- CsNdO2 [R-3m, no. 166], at 4 GPa: GGA-PBEsol maximum local spin moment 2.863 μ_B
- YOsH6 [R-3m, no. 166]: HSE (remark: doubtful: the result may have an error that comes from the set-up or the analysis) maximum local spin moment 0.451 μ_B
- CoSn2I6 [C2/m, no. 12]: SCAN+rVV10 (remark: doubtful: the run may have ended in a false, metastable or unconverged electronic or spin state) maximum local spin moment 2.348 μ_B
- vanadium disulfide (VS2) [P6_3/mmc, no. 194], on the lattice of NbS2: LDA (VWN) maximum local spin moment 0.629 μ_B
- MnPd2O6 [P-31m, no. 162]: B3LYP maximum local spin moment 2.748 μ_B
- Rb2CrH5 [P4/mmm, no. 123]: r²SCAN (remark: not the ground state) maximum local spin moment 2.354 μ_B
- MnGe2SeTe2 [P3m1]: HSE (remark: not the ground state) maximum local spin moment 4.591 μ_B
- MnFe2Al3 [P4/mmm, no. 123]: HSE (remark: doubtful: the cells may be in different spin or electronic states, so their differences needn't come from the stated change) maximum local spin moment 4.238 μ_B
- CrTiSi3C5 [P3m1, no. 156], +1% biaxial strain in the (0001) plane, other dimensions held: r²SCANh maximum local spin moment 2.086 μ_B, E_strain 3.509 meV per atom, average in-plane normal stress (+ tensile, − compressive) 4.994 GPa
- TlFeB2O6 [R-3], on the lattice of InFeB2O6: PBEsol+SOC maximum local spin moment 4.017 μ_B, maximum absolute m_orb over all atomic sites 0.018 μ_B
- half-Heusler ErPdBi: LDA+U maximum local spin moment 2.941 μ_B
- Tl2MnSnS4 [I-42m, no. 121]: r²SCANh maximum local spin moment 4.476 μ_B
- Ti6CoCuRh4 [I4/mmm, no. 139]: r²SCAN (remark: doubtful: two programs disagree under PBEsol) maximum local spin moment 1.632 μ_B
- KGdTe2 [R-3m, no. 166]: LDA+U maximum local spin moment 6.897 μ_B
- manganese(III) fluoride (MnF3) [Pm-3m, no. 221]: TM maximum local spin moment 3.744 μ_B; vs experiment: MnF3 (monoclinic, C2/c): ordered moment 4 μB (for Mn, neutron diffraction)
- MnC2N2S2 [P-1]: HSE maximum local spin moment 4.487 μ_B; vs experiment: MnC2N2S2 (C2/m): ordered moment 4.02 μB (for Mn, at 1.5 K, by neutron diffraction, on a powder)
- defect chalcopyrite cobalt thiogallate: GGA-PBEsol maximum local spin moment 2.103 μ_B
- Ba2MnTeO6 [Fm-3m]: r²SCAN (remark: not the ground state) maximum local spin moment 4.356 μ_B; vs experiment: ordered moment 4.34 μB (for Mn, 2.1 K, neutron powder diffraction)
- CuCl3 [C2/m, no. 12], -3.6% uniaxial strain along [001]: HSE06+D3(BJ) maximum local spin moment 0.774 μ_B
- BaRhPO6 [P312]: LDA+SOC maximum local spin moment 0.001 μ_B
- Rb2MnCl4Br2 [I4/mmm, no. 139], on the lattice of K2MnCl4Br2: HSE maximum local spin moment 3.312 μ_B
- MnHfF6 [Fm-3m, no. 225]: MGGAC maximum local spin moment 4.676 μ_B
- manganese metasilicate (MnSiO3) [R-3, no. 148], on the lattice of MnGeO3: r²SCAN maximum local spin moment 4.346 μ_B
- MnGe4S2Se3 [R3m]: GGA-PBEsol (remark: not the ground state) maximum local spin moment 4.226 μ_B
- LiFeF6 [R-3, no. 148], +5.4% shear strain between [0001] and [11-20]: PBEsol0 maximum local spin moment 2.549 μ_B, E_strain 1.993 meV per atom, shear stress 1.000 GPa
- ZrMn2O6 [P-31m], on the lattice of TiMn2O6: r²SCAN+rVV10 maximum local spin moment 2.532 μ_B
- KOsF6 [R-3m]: vdW-DF-C09 maximum local spin moment 2.014 μ_B
- manganese orthostannate (Mn2SnO4) [Cmmm, no. 65]: PBEsol+SOC maximum local spin moment 4.367 μ_B, maximum absolute m_orb over all atomic sites 0.002 μ_B
- Ba2SrMn2O8 [R-3m, no. 166], -1.5% biaxial strain in the (0001) plane: HSE12 maximum local spin moment 1.660 μ_B, E_strain 2.921 meV per atom, average in-plane normal stress (+ tensile, − compressive) -2.123 GPa
- Ba2V3O9 [P2_1, no. 4], +1.5% uniaxial strain along [001]: GGA-PBEsol maximum local spin moment 0.715 μ_B, E_strain 0.926 meV per atom, uniaxial stress σ (positive in tension) 1.410 GPa
- wolframite-type nickel molybdate [P2/c, no. 13], -1% biaxial strain in the (010) plane: HSE12s (remark: not the ground state) maximum local spin moment 1.798 μ_B, E_strain 1.993 meV per atom, average in-plane normal stress (+ tensile, − compressive) -3.086 GPa; vs experiment: unstrained NiMoO4 (C2/m): ordered moment 1.45 μB (for Ni, 1.5 K, neutron powder diffraction)
- CoPtF6 [R-3, no. 148], at 3 GPa: r²SCAN maximum local spin moment 2.682 μ_B